Simulation summary

Q: What does HSE12 give for the (100) surface of Ag4Cu in I4/m (9.5 Å film)?
A: The calculated band gap is 0.0 eV.

Q: What does HSE06 hybrid DFT give for scandium monosulfide (11-20) in P63/mmc (5.4 Å film)?
A: The calculated band gap is 0.0 eV.
Experiment gives bulk ScS (Fm-3m) a band gap of 0 eV (metallic, no gap).

Q: What does r2SCAN meta-GGA give for LuAu3 (100) in Pmmn (7.4 Å film)?
A: The calculated band gap is 0.0 eV.

Task: estimate the HSE06 hybrid DFT result for gamma-manganese dioxide (001) in C2/m (10.5 Å film) (remark: not the ground state).
Answer: calculated band gap 1.6 eV
Experimentally, bulk MnO2 (phase not stated) has a band gap of 0.25 eV.

Task: estimate the HSE06 hybrid DFT result for InGa4P5 in I-4m2.
Answer: calculated band gap 2.2 eV

Q: What does HSE06 hybrid DFT give for CaPtZnAl2 in I4mm?
A: The calculated band gap is 0.0 eV.

Task: estimate the r²SCAN+D3(BJ)-ATM result for CdHfF6 (001) in Fm-3m (4.2 Å film).
Answer: calculated band gap 5.0 eV

Q: What does HSE06 hybrid DFT give for HfPd2P2 (11-20) in P-3m1 (7.8 Å film)?
A: The calculated band gap is 0.0 eV.

Task: estimate the HSE06 hybrid DFT result for the (100) surface of YCoSb2 in P4/nmm (8.5 Å film).
Answer: calculated band gap 0.0 eV

Task: estimate the DFT (PBEsol) result for InGaAs2 in Cmmm.
Answer: calculated band gap 0.0 eV
In experiments on Ga0.5In0.5As (alloy, F-43m), the band gap is 0.72 eV (polycrystal, 300 K, direct, n = 5e16 to 2.5e18 cm-3, photoconductivity).

Q: What does HSE06 hybrid DFT give for CaTl2Br4 (100) in C2/m (12.2 Å film)?
A: The calculated band gap is 4.3 eV.

Q: What does HSE06 hybrid DFT give for CdHg2S2Se (010) in Cmc21 (7.3 Å film)?
A: The calculated band gap is 1.8 eV.

Q: What does HSE06 hybrid DFT give for LaRh2B2N in I4/mmm?
A: The calculated band gap is 0.0 eV.

Task: estimate the OFR2 result for Ca3Ir2B in C2/c.
Answer: calculated band gap 0.0 eV

Q: What does HSE06+D3 give for a sheet of SnPtS2Se2 in C2/m (1 layer)?
A: The calculated band gap is 1.7 eV.

Q: What does HISS give for InBP2 in R3m?
A: The calculated band gap is 0.8 eV.

Q: What does r2SCAN meta-GGA give for Mg2Ag3In (10-10) in P-3m1 (4.1 Å film)?
A: The calculated band gap is 0.0 eV.

Task: estimate the r2SCAN meta-GGA result for ruthenium monoboride (10-10) in P63/mmc (4.9 Å film).
Answer: calculated band gap 0.0 eV

Q: What does HSE06 hybrid DFT give for a film with its surfaces parallel to the (11-20) planes of Fe3CoNi (about 7 Å thick, with Mn for the outermost Fe)?
A: The calculated band gap is 0.0 eV.

Q: What does HSE06 hybrid DFT give for CrB-type strontium monogermanide (001) in Cmcm (10.3 Å film)?
A: The calculated band gap is 0.0 eV.

Q: What does HSE06 hybrid DFT give for Zr2Sn in P63/mmc?
A: The calculated band gap is 0.0 eV.

Q: What does rVV10 give for Ca2HfThBr12 in Pmm2?
A: The calculated band gap is 1.1 eV.

Q: What does rVV10 give for Hf5SSe8Te in Cm?
A: The calculated band gap is 0.4 eV.

Q: What does vdW-DF2 give for V4Mo in R-3m?
A: The calculated band gap is 0.0 eV.

Q: What does PBEsol+DMFT give for PdCuSn (001) in I4/mmm (13.5 Å film)?
A: The calculated band gap is 0.0 eV.

Q: What does HSE06 hybrid DFT give for scheelite-type lutetium orthovanadate (101) (13.5 Å film)?
A: The calculated band gap is 4.5 eV.
In experiments on LuVO4 (I41/amd), the optical gap is 3.76 eV (at an unstated temperature, by optical absorption, on a single crystal).

Task: estimate the HSE06 hybrid DFT result for WSi2C3 (100) in Imm2 (7.6 Å film).
Answer: calculated band gap 0.0 eV

Q: What does r2SCAN meta-GGA give for the (11-20) surface of In3GaTe4 in R-3m (6.4 Å film)?
A: The calculated band gap is 0.0 eV.

Task: estimate the DFT-LDA result for PtSbAs (001) in P21/c (9.4 Å film).
Answer: calculated band gap 0.0 eV

Q: What does HSE06 hybrid DFT give for the (11-20) surface of Al2BPAs2 in P3m1 (5.6 Å film)?
A: The calculated band gap is 0.8 eV.

Q: What does HSE06 hybrid DFT give for Hf3ZrBi2P2 (11-20) in P3m1 (3.8 Å film)?
A: The calculated band gap is 0.0 eV.

Task: estimate the HSE06 hybrid DFT result for NbPt2 (110) in I4/mmm (9.6 Å film).
Answer: calculated band gap 0.0 eV